| Formula | Symmetry | Case | observed | Functional | Remark | Result |
|---|---|---|---|---|---|---|
| AgAu$_2$ | #63 | (100)-oriented surface, 6.1 Å thick | - | HSE06 | doubtful | average DOS within approximately ±0.2 eV of the Fermi level 0.260 states/eV per atom |
| ScZrF6 | Fm-3m | Lu substituting for Zr, 1 in 4 | - | r²SCAN | - | average DOS within approximately ±0.4 eV of the Fermi level 0.547 states/eV per atom |
| NiNb2S4Se2 | - | sheet | - | r2SCAN+SOC | - | average DOS within approximately ±0.4 eV of the Fermi level 0.176 states/eV per atom |
| NaCl-type yttrium monotelluride | - | - | volume 28.30 Å³/atom (diffraction) | r2SCAN+SOC | - | average volume per atom 29 Å³/atom |
| D019 Ir$_3$W | - | - | - | HISS+SOC | - | average DOS within approximately ±0.4 eV of the Fermi level 0.445 states/eV per atom |
| Zr5TaGe4 | P4/m | - | - | r²SCAN | - | E$_f$ -0.8 eV atom⁻¹ |
| S4O15I2 | P1 | Se substituting for I (site 1 of 2), 25% Se | - | LDA | doubtful: differences from other cells or methods may come from unequal k-meshes, smearings or other settings | maximum local spin moment 0.630 μB |
| ScCsS$_2$ | #160 | (11$\bar{2}$0)-oriented surface, 5.7 Å thick | - | LDA | - | calculated energy gap 1.5 eV |
| Ta2W2MoSi10 | Fmm2 | V substituting for Ta (site 1 of 2), 1 in 6 | - | r²SCAN | - | average DOS within approximately ±0.4 eV of the Fermi level 0.214 states/eV per atom |
| Al$_2$La$_3$Mg | #164 | (10$\bar{1}$0)-oriented surface, 9.3 Å thick | - | HSE06 | doubtful: it includes the strain energy of another functional's geometry | surface energy 1.0 J/m² |
| CoTi | #63 | - | CoTi (Pm-3m): formation enthalpy -82.6 kJ/mol (298 K, direct synthesis calorimetry) | optB88-vdW | doubtful: it includes the strain energy of another functional's geometry | E$_f$ -0.5 eV atom⁻¹ |
| InTi$_2$N | #194 | - | - | PBEsol | - | average DOS within approximately ±0.4 eV of the Fermi level 0.529 states/eV per atom |